Calculated properties

| formula | symmetry | theory | bulk elastic modulus [GPa] | experimental value |
|---|---|---|---|---|
| SmSnF7 | P21/c | DFT-r2SCAN | 49 | - |
| CaFe2O4-type BaGd2O4 | - | DFT-r2SCAN | 117 | - |
| Ti3Ir4Al8 | Fm-3m | DFT-r2SCAN | 176 | - |
| YNi2Al3 | P6/mmm | DFT-r2SCAN | 123 | - |
| CrCo6Al5 | Cmmm | DFT-r2SCAN | 186 | - |
| NiAu2F8 | C2 | r2SCAN+U+rVV10 | 42 | - |
| ScTiCu4Al2 | I41/amd | DFT-r2SCAN | 133 | - |
| Ti2Fe4Al3 | P-3m1 | DFT-r2SCAN | 159 | - |
| Ba5(BO3)3Cl | C2221 | DFT-r2SCAN | 68 | - |
| CaYPd2 | P4/mmm | DFT-r2SCAN | 79 | - |
| SrCaPd2 | P4/mmm | DFT-r2SCAN | 53 | - |
| ThGeSe | I4/mmm | DFT-r2SCAN | 94 | - |
| Mg3Pd3Au2 | Pmmm | DFT-r2SCAN | 119 | - |
| TaRuSi | Pnma | DFT-r2SCAN | 260 | - |
| Ta5N6 | P63/mcm | DFT-r2SCAN | 309 | bulk modulus 287 GPa (powder, synchrotron XRD in a diamond anvil cell to 41 GPa) |
| Ti2NbSi6 | C222 | DFT-r2SCAN | 162 | - |
| NdMg | Pm-3m | DFT-r2SCAN | 39 | - |
| LaFe2Al8 | Pbam | DFT-r2SCAN | 96 | - |
| Sr4Bi6O19 | I23 | DFT-r2SCAN | 54 | - |
| KHoP4O12 | C2/c | DFT-r2SCAN | 40 | - |
| La6PdGe2 | P-62m | DFT-r2SCAN | 49 | - |
| Zr9Mo4Co | P63/mmc | DFT-r2SCAN | 135 | - |
| La3AgAl3Ge2 | P-62m | DFT-r2SCAN | 71 | - |
| Fe2GeO4 | I41/a | r2SCAN+U | 186 | Fe2GeO4 (Fd-3m): bulk modulus 196 GPa |
| C14H28N4O18S2V2 | P-1 | r2SCAN+rVV10 | 24 | - |
| sulvanite-type Cu3TaS4 | P-43m | DFT-r2SCAN | 42 | - |
| ScPt4In3 | I4/mmm | DFT-r2SCAN | 158 | - |
| La3Si6N11 | P4bm | DFT-r2SCAN | 163 | - |
| Ti5Sb | Cmmm | DFT-r2SCAN | 110 | - |
| BeSeO3·H2O | P212121 | DFT-r2SCAN | 28 | - |
| NH4H2PO3 | P21/c | r2SCAN+rVV10 | 20 | - |
| Sr3Ca2Rh2 | C2/m | DFT-r2SCAN | 26 | - |